{"formula": "Ti10B5CSi4", "sg": "Pm", "xc": "r2SCAN+D3(BJ)", "mean atomic volume [Å3/atom]": 13.1}
{"formula": "SeOCl2", "sg": "P2_1/m, no. 11", "case": "at 2 GPa", "xc": "r2SCAN+D3(BJ)", "calculated energy gap [eV]": 2.82}
{"formula": "BaYAgSe3", "sg": "Cmcm, no. 63", "xc": "r²SCAN", "mean atomic volume [Å3/atom]": 27.2, "experiment": "volume = 26.36 Å³/atom (diffraction)"}
{"formula": "C3BrN", "sg": "P2_1/m, no. 11", "case": "at 8 GPa", "xc": "r2SCAN+D3(BJ)", "average electron effective mass [m_e]": 0.71}
{"formula": "La6YSe8", "sg": "Fm-3m", "xc": "LDA", "DOS within ~0.4 eV of E_F [states/eV per atom]": 0.426}
{"formula": "Se2S", "sg": "C2, no. 5", "xc": "rev-vdW-DF2", "remark": "doubtful: it relaxed to a cell whose proportions differ from the given one's by over 8%", "directional harmonic mean hole mass ⟨1/m_h*⟩⁻¹ [m_e]": 0.349, "isotropic shear modulus μ (Hill approximation) [GPa]": 14.00, "E_Hill [GPa]": 34.74, "Poisson's ratio from the Hill-averaged bulk and shear moduli": 0.241}
{"formula": "TiPt2Se3Te3", "sg": "P3m1, no. 156", "xc": "mBEEF", "DOS within ~0.2 eV of E_F [states/eV per atom]": 0.332}
{"formula": "MnCo2", "sg": "Fd-3m", "xc": "WC", "DOS within ~0.2 eV of E_F [states/eV per atom]": 1.136, "near-E_F spin polarization [%]": -52.12, "maximum local spin moment [Bohr magnetons]": 3.274}